{"compound": "HgGeO₃", "space_group": "R3̄c", "method": "r2SCAN meta-GGA", "me* [m_e]": 0.13}
{"compound": "8H-SiC", "space_group": "P63mc", "method": "r2SCAN+D4", "lowest Γ-point phonon frequency excluding acoustic modes (imaginary reported as negative) [cm^-1]": 115.0, "mean electronic dielectric constant ε∞": 6.576, "long-wavelength index of refraction (isotropic average)": 2.564, "birefringence Δn (ne − no)": 0.031, "measured": "SiC (8-layer polytype, P63mc): size of the birefringence 0.0377 (doped, at 584 nm, interference fringes in a prism); SiC (phase not stated): electronic permittivity 6.7 (approximate), refractive index 2.66 (at 632.8 nm)"}
{"compound": "MgIn2SeSTe2", "space_group": "P1", "method": "DFT (PBEsol)", "polycrystalline longitudinal elastic wave velocity vl [km/s]": 3.085, "aggregate shear-wave velocity VS [km/s]": 1.693, "Debye temperature from elastic wave velocities [K]": 179.8}
{"compound": "NiRu₂Mo", "space_group": "P6̄m2", "system": "at 1.5 GPa", "method": "HSE06 hybrid DFT", "calculated band gap [eV]": 0.00}
{"compound": "rhombohedral potassium niobate", "space_group": "R3m", "system": "(0001) in-plane biaxial strain of +2%", "method": "r2SCAN meta-GGA", "remark": "without LO-TO splitting", "top zone-centre optical mode [cm^-1]": 586, "measured": "unstrained KNbO3 (R3m): highest zone-centre phonon 600 cm⁻¹ (A1(TO) frequency)"}
{"compound": "NiW₂Ta₃", "space_group": "P4/mmm", "method": "SevenNet-l3i5 (machine-learned potential)", "Voigt–Reuss–Hill shear modulus [GPa]": 56.64, "E_Hill [GPa]": 157.6, "C11 [GPa]": 295.6, "C12 [GPa]": 212.6, "C13 [GPa]": 215.3, "C33 [GPa]": 287.1}
{"compound": "KC₂S₂", "space_group": "I4/mmm", "method": "HSE12", "calculated minimum direct energy gap [eV]": 2.770}
{"compound": "K₄IBrCl₂F₄", "space_group": "Amm2", "method": "DFT (PBEsol)", "me* [m_e]": 1.10}
{"compound": "Al₄Ga₂Ba", "space_group": "Cmmm", "method": "r2SCAN meta-GGA", "remark": "doubtful: the k-mesh, or the interpolation on it, may be too coarse", "cell parameter a [Å]": 4.468, "unit cell dimension c [Å]": 4.420}
{"compound": "Sc6YInO12", "space_group": "R-3", "method": "HSEsol", "Debye temperature from elastic wave velocities [K]": 606.5}
{"compound": "LiAlF₄ (lithium tetrafluoroaluminate)", "space_group": "Cmmm", "method": "DFT (PBEsol)", "cell volume per atom [Å3/atom]": 10.0}
{"compound": "PdNiNb₂Hf₂", "space_group": "P4mm", "method": "r2SCAN meta-GGA", "DOS near EF (about ±0.4 eV) [states/eV per atom]": 0.766, "ΔH_mix relative to HfNbPd (P4/nmm) and HfNbNi (P4/nmm) [meV atom⁻¹]": 9.214}
{"compound": "BeHg6Te7", "space_group": "R3m", "method": "DFT (PBEsol)", "formation energy per atom [eV per atom]": -0.13}
{"compound": "Al₃CuRh₂", "space_group": "P4/mmm", "method": "DFT (PBEsol)", "formation energy per atom [eV per atom]": -0.81}
{"compound": "AgHSe", "space_group": "Aem2", "system": "+3% biaxial strain in the (100) plane", "method": "HSE06+D3(BJ)", "remark": "doubtful: it relaxed to a cell whose proportions differ from the given one's by over 8%", "calculated band gap [eV]": 2.08}
{"compound": "LuKO₂", "space_group": "P6₃/mmc", "method": "MACE-MPA-0 (machine-learned potential)", "remark": "without LO-TO splitting", "top zone-centre optical mode [cm^-1]": 518}
{"compound": "φ-AgIn2", "space_group": "I4/mcm", "method": "r2SCAN meta-GGA", "cell volume per atom [Å3/atom]": 22.4, "measured": "volume 22.17 Å³/atom (diffraction)"}
{"compound": "NiCuAg₈", "space_group": "Cmmm", "system": "(001) in-plane biaxial strain of +1.5%", "method": "HSE06 hybrid DFT", "calculated band gap [eV]": 0.00}
{"compound": "SnAg₂", "space_group": "P1̄", "method": "DFT (PBEsol)", "cell volume per atom [Å3/atom]": 19.1}
{"compound": "LaBiO2Te", "space_group": "I4mm", "method": "DFT (PBEsol)", "remark": "doubtful: two programs disagree under PBEsol", "mean electronic dielectric constant ε∞": 10.82, "long-wavelength index of refraction (isotropic average)": 3.290}
{"compound": "Ga₅InP₆", "space_group": "P3m1", "method": "GFN1-xTB (tight binding)", "cell volume per atom [Å3/atom]": 22.9}
{"compound": "Al₂Cu₄HfCa", "space_group": "P6̄m2", "method": "SOGGA11", "calculated band gap [eV]": 0.00}
{"compound": "Pd₃Hf₂Mg", "space_group": "P4/mmm", "method": "PET-OMat-S (machine-learned potential)", "Voigt–Reuss–Hill shear modulus [GPa]": 28.11, "E_Hill [GPa]": 77.09, "C11 [GPa]": 119.7, "C12 [GPa]": 99.05, "C13 [GPa]": 85.04, "C33 [GPa]": 122.1}
{"compound": "γ′-trinickel aluminide", "space_group": "Pm3̄m", "system": "+2% axial strain in the [001] direction", "method": "HSE06 hybrid DFT", "remark": "without LO-TO splitting", "top zone-centre optical mode [cm^-1]": 333}